With r²SCAN, we obtain for Ba2FeWO6 [Fm-3m] a density of states within about 0.2 eV of the Fermi level of 0.206 states/eV per atom, a spin polarisation near the Fermi level of -100 % and a largest spin moment on one atom of 3.812 μB. Measurements on Ba2FeWO6 (I4/m) find an ordered moment of 3.49 μB (for Fe, 10 K, neutron powder diffraction). Calculations on Cr$_2$Nb$_4$C$_3$ [No. 164] (lattice parameters set to Ta$_2$Nb$_4$C$_3$ values) with r²SCAN (remark: doubtful) yield a density of states within about 0.2 eV of the Fermi level of 0.462 states/eV per atom. Calculations on RhIrAl$_2$ [No. 123] with r2SCAN+rVV10 yield a density of states within about 0.2 eV of the Fermi level of 0.254 states/eV per atom and a mean Fermi velocity of 4.624 10⁵ m/s. With DFT-LDA, we obtain for Zr$_5$C$_2$N$_3$ [No. 166] a density of states within about 0.2 eV of the Fermi level of 0.256 states/eV per atom. Calculations on TaNb$_2$C$_3$ [No. 164] (lattice parameters set to TaNb$_2$N$_3$ values) with AM05 yield a density of states within about 0.2 eV of the Fermi level of 0.324 states/eV per atom. Calculations on Mn3ZnC [Pm-3m] with LAK yield a density of states within about 0.2 eV of the Fermi level of 0.453 states/eV per atom, a spin polarisation near the Fermi level of 3.33 % and a largest spin moment on one atom of 3.225 μB. Experimentally, it has an ordered moment of 1.6 μB (cubic, for Mn, ferromagnetic cubic phase, between 233 K and 380 K). Calculations on Ti$_2$Ag [No. 139] (at a pressure of 1.5 GPa) with RPBE yield a density of states within about 0.2 eV of the Fermi level of 0.722 states/eV per atom and a mean Fermi velocity of 3.196 10⁵ m/s. With RPBE, we obtain for a 2D sheet of NiO (in-plane uniaxial ε = -1.2%, ⊥ shortest lattice translation) a density of states within about 0.2 eV of the Fermi level of 0.621 states/eV per atom, a spin polarisation near the Fermi level of -48.77 %, a largest spin moment on one atom of 1.017 μB, an energy relative to the unstrained cell of 1.483 meV/atom and a uniaxial stress, positive in tension of -1.150 N/m. Calculations on InGaAsSb [No. 160] (biaxially strained by +1% in the (0001) plane) with GGA-PBE yield a density of states within about 0.2 eV of the Fermi level of 0.114 states/eV per atom, an energy relative to the unstrained cell of 1.588 meV/atom and a mean in-plane stress, positive in tension of 0.836 GPa. Calculations on V$_3$Mn$_3$Sn$_2$ [No. 6] with r²SCAN (remark: doubtful) yield a density of states within about 0.2 eV of the Fermi level of 0.680 states/eV per atom, a spin polarisation near the Fermi level of 9.95 % and a largest spin moment on one atom of 2.959 μB. With DFT-LDA, we obtain for Li2CdSnPb2 [R3m] a density of states within about 0.2 eV of the Fermi level of 0.335 states/eV per atom. Calculations on PbSb [No. 187] with GGA-PBE yield a density of states within about 0.2 eV of the Fermi level of 0.576 states/eV per atom. With AM05, we obtain for Co$_2$NiSi$_6$ [No. 139] (+2% strain along the [110] axis, no transverse cell relaxation) a density of states within about 0.2 eV of the Fermi level of 0.260 states/eV per atom. With GGA-PBEsol, we obtain for TiTaC$_2$ [No. 186] a density of states within about 0.2 eV of the Fermi level of 0.442 states/eV per atom. Calculations on CdBi$_2$ [No. 98] with PBE+D3(BJ) (remark: doubtful) yield a density of states within about 0.2 eV of the Fermi level of 0.130 states/eV per atom. With PW91, we obtain for Ba$_2$HfTe$_4$ [No. 139] (remark: doubtful) a density of states within about 0.2 eV of the Fermi level of 0.070 states/eV per atom.